1. rock-salt zirconium nitride: r²SCAN (remark: without LO-TO splitting) highest zone-center phonon frequency 490 cm⁻¹
2. cubic niobium carbide: PET-OMAD-S (machine-learned potential) (remark: without LO-TO splitting) highest zone-center phonon frequency 521 cm⁻¹ [experimental value: zone-centre TO phonon 17 THz (zone-centre optical mode, TO and LO not distinguished)]
3. In2AlGaP3As (Pmm2), at 2 GPa: r²SCAN (remark: without LO-TO splitting) highest zone-center phonon frequency 410 cm⁻¹
4. MgBe2N2 (P-3m1): PET-OMat-S (machine-learned potential) (remark: without LO-TO splitting) highest zone-center phonon frequency 793 cm⁻¹
5. CaLuAl4Ge4 (P2/m): SevenNet-0 (machine-learned potential) (remark: without LO-TO splitting) highest zone-center phonon frequency 274 cm⁻¹
6. GaBP2 (P3m1), +2% biaxial strain in the (0001) plane: SCAN (remark: without LO-TO splitting) highest zone-center phonon frequency 694 cm⁻¹
7. ZrTi3O8 (P2/m), -2% biaxial strain in the (010) plane: r²SCAN (remark: without LO-TO splitting) highest zone-center phonon frequency 841 cm⁻¹
8. ScTaCl8 (P2), +2% biaxial strain in the (001) plane, other dimensions held: PBE+D3(BJ) (remark: without LO-TO splitting) highest zone-center phonon frequency 404 cm⁻¹
9. HfZrSi2O8 (I-4m2), -3% biaxial strain in the (001) plane: LDA (remark: without LO-TO splitting) highest zone-center phonon frequency 1075 cm⁻¹ [experimental value: unstrained HfZrSi2O8 (alloy, I41/amd): highest zone-centre phonon 1014 cm⁻¹ (Raman spectroscopy)]
10. CuIn4 (C2/m): PET-MAD-S 1.6 (machine-learned potential) (remark: doubtful: it relaxed to a cell whose proportions differ from the given one's by over 8%; without LO-TO splitting) highest zone-center phonon frequency 179 cm⁻¹
11. Zn2SeTe (P3m1): Stillinger-Weber (force field) (remark: without LO-TO splitting) highest zone-center phonon frequency 314 cm⁻¹
12. rock-salt tantalum carbide (Fm-3m), +1.5% uniaxial strain along [001]: PET-MAD-S 1.6 (machine-learned potential) (remark: without LO-TO splitting) highest zone-center phonon frequency 520 cm⁻¹
13. RhIr3O8 (Cmmm): LDA (remark: without LO-TO splitting) highest zone-center phonon frequency 792 cm⁻¹
14. hexagonal zinc telluride (P63mc): PET-OMat-S+D3(BJ) (machine-learned potential) (remark: without LO-TO splitting) highest zone-center phonon frequency 185 cm⁻¹ [experimental value: ZnTe (zinc blende, F-43m): highest zone-centre phonon 177 cm⁻¹ (single crystal, 300 K, off-resonance Raman)]
15. Li2TaNbO6 (R-3), -1.5% biaxial strain in the (0001) plane: MACE-MPA-0 (machine-learned potential) (remark: without LO-TO splitting) highest zone-center phonon frequency 891 cm⁻¹
16. SnO2 (tin dioxide) (P42/nmc): PET-OMat-S+D3(BJ) (machine-learned potential) (remark: without LO-TO splitting) highest zone-center phonon frequency 699 cm⁻¹ [experimental value: SnO2 (rutile, P42/mnm): highest zone-centre phonon 776 cm⁻¹ (single crystal, B2g, Raman)]